First-principles data

DFT-r2SCAN run on metacinnabar (HgS), substitutional Zn on the Hg site, 1/16 substitution finished: lattice parameter a = 5.893 Å, average distance from the dopant site to its 4 nearest neighbors = 2.358 Å, ΔV_atom/V_atom = -1.814 %
DFT-PBEsol run on Ga4Mn2Sc in I4/mmm, tetragonal, substitutional Hf on the Sc site, 1/4 substitution finished: lattice parameter a = 6.321 Å, lattice constant c = 5.112 Å, average distance from the dopant site to its 4 nearest neighbors = 2.681 Å, ΔV_atom/V_atom = 0.197 %
DFT-r2SCAN run on Nb2SrKO6F in Immm, orthorhombic finished: lattice parameter a = 3.861 Å, cell parameter along the b axis = 7.683 Å, lattice constant c = 22.41 Å [experiment: a = 3.86, b = 7.693, c = 22.22 Å (298 K, diffraction, on the paper's own axes)]
DFT-PBEsol run on Ni4MgCa2Sb3 in P-4m2, tetragonal, substitutional In on the Mg site, 1/4 substitution finished: lattice parameter a = 4.281 Å, lattice constant c = 10.28 Å, average distance from the dopant site to its 4 nearest neighbors = 2.525 Å, ΔV_atom/V_atom = 0.472 %